Computed values

We ran DFT (PBEsol) on Bi incorporated on the As sublattice (Bi_As) in AlAs (3.7% Bi-doped) and found that its computed widest gap in the density of states around EF is 1.190 eV and its computed ε(lowest unoccupied) − ε(highest occupied) is 1.190 eV. As measured, undoped AlAs (F-43m) has a band gap of 2.16 eV (approximate).
When Hg3Zn2Te5 in F222 is calculated with r2SCAN meta-GGA, the computed widest gap in the density of states around EF is 0.242 eV and the computed ε(lowest unoccupied) − ε(highest occupied) is 0.242 eV.
When Ga₄Al₂P₃As₃ in P4̄m2, No. 115 is calculated with PBEsol0+SOC, the computed widest gap in the density of states around EF is 2.337 eV and the computed ε(lowest unoccupied) − ε(highest occupied) is 2.337 eV.
We ran r²SCAN+D4 on Sb incorporated on the Si sublattice (Sb_Si) in Cd₄SiSe₆ in Cc, No. 9 (1 out of 4) and found that its computed widest gap in the density of states around EF is 0.232 eV and its computed ε(lowest unoccupied) − ε(highest occupied) is 0.000 eV. Measurements on undoped Cd4SiSe6 (Cc) find a band gap of 1.74 eV (single crystal, direct, photocurrent quantum yield spectra).
We ran HSE06 hybrid DFT on Ga incorporated on the Al sublattice (Ga_Al) (next to 1 As and 3 Sb) in ordered In₀.₂₅Al₀.₇₅As₀.₂₅Sb₀.₇₅ in Pm, No. 6 (1 out of 12) and found that its computed widest gap in the density of states around EF is 0.814 eV and its computed ε(lowest unoccupied) − ε(highest occupied) is 0.814 eV.
When Mo2S3Te in P2/m is calculated with HSE06+D3(BJ), the computed widest gap in the density of states around EF is 0.982 eV and the computed ε(lowest unoccupied) − ε(highest occupied) is 0.982 eV.
We ran optB88-vdW on Pb incorporated on the Li sublattice (Pb_Li) in LiCuAl₂Se₄ in I4̄, No. 82 (1 out of 8) and found that its computed widest gap in the density of states around EF is 1.789 eV and its computed ε(lowest unoccupied) − ε(highest occupied) is 0.000 eV.
When Ag₂Cr₂O₇ in P1̄, No. 2 is calculated with r2SCAN meta-GGA, the computed widest gap in the density of states around EF is 1.512 eV and the computed ε(lowest unoccupied) − ε(highest occupied) is 1.512 eV.
We ran r²SCAN0 on InGaZnO₄ in R3m, No. 160 and found that its computed widest gap in the density of states around EF is 4.213 eV and its computed ε(lowest unoccupied) − ε(highest occupied) is 4.213 eV. Experimentally, InGaZnO4 (R-3m) has a band gap of 3.5 eV (single crystal).
We ran HSE06 hybrid DFT on Lu incorporated on the Nb sublattice (Lu_Nb) in monoclinic InNbO₄ (1 out of 4) and found that its computed widest gap in the density of states around EF is 2.909 eV, its computed ε(lowest unoccupied) − ε(highest occupied) is 1.529 eV, its net μ_spin per cell is 2 Bohr magnetons and its maximum atom-resolved spin moment is 0.788 Bohr magnetons.
When popovite (Cu₅As₂O₁₀) is calculated with SOGGA11-X, the computed widest gap in the density of states around EF is 5.470 eV, the computed ε(lowest unoccupied) − ε(highest occupied) is 5.470 eV and the maximum atom-resolved spin moment is 0.806 Bohr magnetons.
We ran r2SCAN meta-GGA on ordered In₀.₃₇₅Ga₀.₆₂₅P₀.₆₂₅As₀.₃₇₅ in Pmm2, No. 25 and found that its computed widest gap in the density of states around EF is 0.990 eV and its computed ε(lowest unoccupied) − ε(highest occupied) is 0.990 eV.
When a neutral P vacancy (V_P) in KPO₂F₂ in Pnma, No. 62 (24 atoms/cell) is calculated with HSE06 hybrid DFT, the computed widest gap in the density of states around EF is 3.720 eV, the computed ε(lowest unoccupied) − ε(highest occupied) is 3.720 eV, the net μ_spin per cell is 3 Bohr magnetons and the maximum atom-resolved spin moment is 0.671 Bohr magnetons.
When ordered In₀.₅Al₀.₅P₀.₂₅Sb₀.₇₅ in P4̄m2, No. 115 is calculated with HSE06 hybrid DFT, the computed widest gap in the density of states around EF is 1.063 eV and the computed ε(lowest unoccupied) − ε(highest occupied) is 1.063 eV.
We ran HSE06 hybrid DFT on wurtzite CdS and found that its computed widest gap in the density of states around EF is 2.214 eV and its computed ε(lowest unoccupied) − ε(highest occupied) is 2.214 eV. When it is measured, the band gap is 2.5 eV (wurtzite).
We ran HSE06 hybrid DFT on Li incorporated on the Ga sublattice (Li_Ga) in Ga₂S₂Te in I4₁md, No. 109 (1 out of 12) and found that its computed widest gap in the density of states around EF is 1.591 eV and its computed ε(lowest unoccupied) − ε(highest occupied) is 1.591 eV.
We ran PBE0 on K₂MnSe₂ in Ibam, No. 72 (remark: not the ground state) and found that its computed widest gap in the density of states around EF is 3.309 eV, its computed ε(lowest unoccupied) − ε(highest occupied) is 3.309 eV and its maximum atom-resolved spin moment is 4.468 Bohr magnetons.
When O1-NiO₂ is calculated with HSE06+D3(BJ), the computed widest gap in the density of states around EF is 2.439 eV and the computed ε(lowest unoccupied) − ε(highest occupied) is 2.439 eV.
When CdAl₂Te₄ in P4̄2m, No. 111 is calculated with r2SCAN meta-GGA, the computed widest gap in the density of states around EF is 1.914 eV and the computed ε(lowest unoccupied) − ε(highest occupied) is 1.914 eV.
We ran HSE06 hybrid DFT on a neutral Cl vacancy (V_Cl) (next to 2 Cl) in Rb₂AgCl₇ in C2/m, No. 12 (40 atoms/cell) (remark: doubtful: the result may have an error that comes from the set-up or the analysis) and found that its computed widest gap in the density of states around EF is 0.902 eV.
When P substituting for Sb in Ag5SbS4 in Cmc21 (1 in 4) is calculated with DSH, the computed widest gap in the density of states around EF is 1.867 eV and the computed ε(lowest unoccupied) − ε(highest occupied) is 1.867 eV. Measurements on undoped Ag5SbS4 (stephanite, Cmc21) find a band gap of 1.62 eV (powder, diffuse reflectance spectroscopy).
We ran DFT-LDA on Zn incorporated on the Ga sublattice (Zn_Ga) in GaAl₂P₃ in P2₁, No. 4 (1 out of 4) and found that its computed widest gap in the density of states around EF is 1.536 eV and its computed ε(lowest unoccupied) − ε(highest occupied) is 0.000 eV.
We ran PBEsol0 on Sr₂ScGaO₅ in Cm, No. 8 and found that its computed widest gap in the density of states around EF is 5.063 eV and its computed ε(lowest unoccupied) − ε(highest occupied) is 5.063 eV.
When a neutral I interstitial in CdSn2I6 in C2/m (27-atom cell) is calculated with HSE06+D3(BJ) (remark: doubtful: the cell, or its vacuum, may be too small for this result), the computed widest gap in the density of states around EF is 0.839 eV and the computed ε(lowest unoccupied) − ε(highest occupied) is 0.000 eV.
When ordered Cd₀.₅Hg₀.₅S in P3m1, No. 156 is calculated with HSEsol, the computed widest gap in the density of states around EF is 0.994 eV and the computed ε(lowest unoccupied) − ε(highest occupied) is 0.994 eV.
When Te incorporated on the As sublattice (Te_As) in K₄BeAs₂ in R3̄m, No. 166 (1 out of 8) is calculated with HSE06 hybrid DFT, the computed widest gap in the density of states around EF is 1.260 eV and the computed ε(lowest unoccupied) − ε(highest occupied) is 0.000 eV.
We ran DD-RSH-CAM on P substituting for O (site 1 of 5) in BaV2O6 in C222 (1 in 18) (remark: doubtful) and found that its computed widest gap in the density of states around EF is 2.747 eV.
We ran B3PW91 on Mn incorporated on the Al sublattice (Mn_Al) (6-fold site) in sillimanite (Al₂SiO₅) in Pnma, No. 62 (1 out of 8) and found that its computed widest gap in the density of states around EF is 3.380 eV, its computed ε(lowest unoccupied) − ε(highest occupied) is 3.380 eV, its net μ_spin per cell is 4 Bohr magnetons and its maximum atom-resolved spin moment is 3.739 Bohr magnetons. Experimentally, undoped Al2SiO5 (Pnma) has a band gap of 9.1 eV (single crystal, XPS valence edge plus core-level electron energy loss onset).
We ran DFT (PBEsol) on Cl incorporated on the O sublattice (Cl_O) (next to 2 Cd and 2 Zn) in MgCdZnO₃ in P4̄m2, No. 115 (1 out of 24) and found that its computed widest gap in the density of states around EF is 0.710 eV and its computed ε(lowest unoccupied) − ε(highest occupied) is 0.000 eV.
When Cu substituting for Sn in 2H-SnS2 in P-3m1 (1 in 9) is calculated with HSE06 hybrid DFT, the computed widest gap in the density of states around EF is 0.741 eV, the computed ε(lowest unoccupied) − ε(highest occupied) is 0.000 eV, the net μ_spin per cell is 1 Bohr magnetons and the maximum atom-resolved spin moment is 0.356 Bohr magnetons. When SnS2 (P-3m1) is measured, the band gap is 2.21 eV (single crystal, grown by chemical vapor transport).
We ran HSE06 hybrid DFT on RbCl₂F in Cm, No. 8 and found that its computed widest gap in the density of states around EF is 4.487 eV and its computed ε(lowest unoccupied) − ε(highest occupied) is 4.487 eV.
We ran evGW0@r²SCAN on a neutral Te vacancy (V_Te) (site 2 of 2) in ordered Cd₀.₅Hg₀.₅Te in P2₁/c, No. 14 (32 atoms/cell) and found that its computed widest gap in the density of states around EF is 1.459 eV and its computed ε(lowest unoccupied) − ε(highest occupied) is 1.459 eV.